DFT results

SrAlH4Cl (P3m1); r2SCAN; calculated band gap: 4.78 eV
CoAs (Pnma); r2SCAN; V/N: 13.2 A^3/atom [expt.: volume 13.52 Å³/atom (diffraction)]
(110)-oriented FeSi-type RhSn surface; r2SCAN; surface energy γ: 1.13 J m⁻²
Rb3Ag3As2 (R-3m); HSE06; calculated band gap: 1.89 eV
Ir6Sn5B2 (P-62m); r2SCAN; E_form: -0.30 eV/atom
Ba2DyBiO6 (Fm-3m); HSE06 (remark: 4f levels left out); calculated Eg^dir: 3.97 eV
Cs2Ag2GeS4 (P2/c); r2SCAN; density ρ: 4.21 g cm⁻³; decomposition energy ΔEd (compound minus competing phases): 36 meV per atom; cohesive energy (E_coh): 3.31 eV/atom
3-fold coordinated VO with neighboring Nb and Sr in HfO2 for Δμ(O) = −3 eV; our DFT code (r2SCAN, Freysoldt); thermal ionization energy of the first trapped electron: 1.86 eV; effective U: 0.527 eV; BE: 2.25 eV
surface of H3C–Si–O–Si–OH dimers strained by −2%; Quantum ESPRESSO (PBE, equivalent core); left-atom Si 2p BE shift: 1.37 eV; Si 2p core-level shift of the right atom: 1.85 eV
Zn2HfS4 (P-3m1); r2SCAN+rVV10; net magnetization: 0.00 μ_B/atom
RbAlMo2O8 (P-3m1); r2SCAN; net magnetization: 0.00 μ_B/atom
Mg2Rh3Ir3C (R3m); r2SCAN; V/N: 13.6 A^3/atom
OsPtBe2 (Fm-3m); r2SCAN; V/N: 11.0 A^3/atom
germanium doped with 10^19.85 gallium atoms/cm³ and 10^20.7 tin atoms/cm³ at a growth temperature of 900 °C; our DFT code (r2SCAN); log10 of the hole concentration in cm⁻³: 19.85; supersaturation in energy terms: -0.213 eV
BaNbF6 (R-3m); r2SCAN; calculated band gap: 0.73 eV
(001)-oriented CuFe2S6 surface (P2_12_12), NM calculation; r2SCAN+rVV10; surface energy γ: 0.60 J m⁻²
Cu7Zn4S8 (R3m); r2SCAN; E_form: -0.52 eV/atom
NbNi4Ir (F-43m); PBE; E_form: -0.27 eV/atom
(311)-oriented cubic Laves phase SrPd2 surface (Fd-3m); r2SCAN; surface energy γ: 1.07 J m⁻²
BaPt2Al2 (I4/mmm); r2SCAN; E_form: -1.00 eV/atom
LaMn2Si2 (I4/mmm); r2SCAN; maximum local moment m_max: 3.53 μB; net magnetization: 0.00 T; unsigned degree of spin polarisation at EF: 0.0 %; min(E_non-FM) − EFM: -127 meV per magnetic atom [expt.: ordered moment 2.4 μB (for Mn, roughly, the total moment in a canted structure, at 2 K, by neutron diffraction), net moment 0.688 μB/atom (give or take 0.08, the ferromagnetic component of a canted order, at 3 K, by neutron diffraction, on a powder)]
BaAsO2I (Cmcm); r2SCAN+rVV10; net magnetization: 0.00 μ_B/atom
MgPt2Au (P4/nmm); r2SCAN; density ρ: 15.97 g cm⁻³; decomposition energy ΔEd (compound minus competing phases): 103 meV per atom; cohesive energy (E_coh): 4.57 eV/atom; total DOS at the Fermi energy: 0.36 per eV per atom
Si: the Si(001) surface with 1 B, 1 P and 3 H added, and 1 Si removed, structure 94e8c1; our DFT code (PBEsol); energy difference ΔE with respect to the starting configuration: -0.27 eV
(20-21)-oriented NiCuBe6 surface (P-6m2), NM calculation; PBE; surface energy γ: 1.99 J m⁻²
BaMgGe (P4/nmm); PBE; E_form: -0.55 eV/atom
Zn-doped GaSb (10^17.5 cm⁻³) grown at 425 °C with an anion share of 0; VASP (PBEsol) (remark: in holes, at the solubility limit); log10 of the doping limit in cm⁻³: 20.32
okayamalite (Ca2SiB2O7); r2SCAN+U, scaled to measurement; Mn²⁺ emission energy (r2SCAN+U): 2.06 eV
Be4P6N12Te (I-43m); r2SCAN; K0: 168 GPa
ScMg2Al20 (Cmmm); r2SCAN; E_form: -0.05 eV/atom
(100)-oriented Ce3InN surface (Pm-3m); PBE; surface energy γ: 0.99 J m⁻²
double perovskite Cs2NaLaCl6; r2SCAN+rVV10; density ρ: 3.30 g cm⁻³; decomposition energy ΔEd (compound minus competing phases): 17 meV per atom; cohesive energy (E_coh): 3.99 eV/atom [expt.: Cs2NaLaCl6 (elpasolite, Fm-3m): density 3.26 g/cm³ (single crystal, Ce-doped)]